Calculated properties

| compound | symmetry | system | functional | remark | result | experiment |
|---|---|---|---|---|---|---|
| gamma-yttrium disilicate | P21/c | - | DFT (PBEsol) | - | mean electron effective mass 0.51 electron masses | - |
| GaAl2N3 | Cm | +2% uniaxial strain along [100] | HSE06@PBE | - | calculated band gap 4.31 eV | GaAl2N3 (alloy, P63mc): band gap = 4.87 eV (film, optical transmittance and reflectance) |
| bcc iron | - | - | WC+SOC | - | net magnetic moment 2.16 μB per atom | saturation moment per atom = 2.2 μB (bcc) |
| CdZrNSb | P3m1 | - | PET-OMat-S (machine-learned potential) | - | formation energy -0.05 eV per atom | - |
| sodium indate | R-3m | -1% uniaxial deformation along [11-20] | DFT (PBEsol) | doubtful | hole mass (harmonic mean over directions) 1.499 m_e | - |
| HfSn3O8 | Pmmm | +3% biaxial strain in the (010) plane | DFT (PBEsol) | doubtful | mean electronic relative permittivity 4.866; long-wavelength refractive index (mean over directions) 2.206 | - |
| Ni3Cu3Sn2 | Pm | - | DFT (PBEsol) | - | volume 13.0 Å³ per atom | - |
| ZrPtGe | F-43m | - | DFT (PBE) | - | volume 19.9 Å³ per atom | ZrPtGe (Pnma): volume = 16.91 Å³/atom (295 K, diffraction) |
| SrPbZr2O6 | I-42m | -3% equibiaxial strain in (001) | DFT (PBEsol) | - | volume 13.3 Å³ per atom | - |
| BaSrNb2O6 | P4/mmm | - | DFT (PBEsol) | doubtful: it includes the strain energy of another functional's geometry | formation energy -2.88 eV per atom | - |
| hcp iridium | P63/mmc | +1% equibiaxial strain in (0001) | GFN1-xTB (tight binding) | - | volume 15.5 Å³ per atom | unstrained Ir (Fm-3m): volume = 14.15 Å³/atom (diffraction) |
| Sr2SbNbO6 | Pmm2 | - | HSE06@PBE | - | calculated band gap 1.94 eV | - |
| Ni4AuCuSn2 | R-3m | - | DFT (PBE) | - | volume 14.4 Å³ per atom | - |
| platinum silicide | Pm-3m | - | DFT (PBEsol) | - | density of states within about 0.2 eV of the Fermi level 0.354 states/eV per atom; mean Fermi velocity 9.163 10⁵ m/s | - |
| Ga7AlP3As5 | Cm | +0.8% equibiaxial strain in (001) | DFT (PBEsol) | - | volume 21.9 Å³ per atom | - |
| Rb2CdSe2O6 | R-3m | - | DFT (PBE) | - | mean electron effective mass 0.60 electron masses | - |
| Li2TaNbO6 | R3 | at 4 gigapascals | DFT (PBEsol) | without LO-TO splitting | highest zone-center phonon frequency 904 cm⁻¹ | - |
| GeSb2S4 | - | 2D slab | rev-vdW-DF2 | doubtful | electron affinity 5.15 eV | - |
| In2AlP3 | I-4m2 | - | DFT (PBE) | - | shear modulus (Hill average) 35.76 GPa; Young's modulus (Hill average) 91.06 GPa; elastic constant C11 122.8 GPa; elastic constant C12 28.04 GPa; elastic constant C13 50.86 GPa | - |
| Si5C3Ge2 | I-4m2 | - | DFT (PBEsol) | - | lattice constant a 3.308 Å; lattice constant c 25.16 Å; density 3.880 g/cm³; mean distance to the nearest neighbour 2.013 Å; shortest distance from C to its first shell of neighbours 1.928 Å; longest distance from C to its first shell of neighbours 1.947 Å | - |
| GeSiCSn | P3m1 | - | revPBE | - | density of states within about 0.2 eV of the Fermi level 0.219 states/eV per atom | - |
| NiMo | Pm-3m | lattice parameters set to NiFe values | vdW-DF-cx | - | net magnetic moment 0.00 μB per atom | - |
| In3P2As | P3m1 | - | GFN1-xTB (tight binding) | - | shear modulus (Hill average) 20.83 GPa; Young's modulus (Hill average) 56.24 GPa; elastic constant C11 94.46 GPa; elastic constant C12 48.64 GPa; elastic constant C13 43.36 GPa; elastic constant C33 101.5 GPa | - |
| Sn2SiGeO8 | Immm | -0.75% equibiaxial strain in (001) | DFT (PBE) | - | calculated smallest direct gap 1.451 eV | - |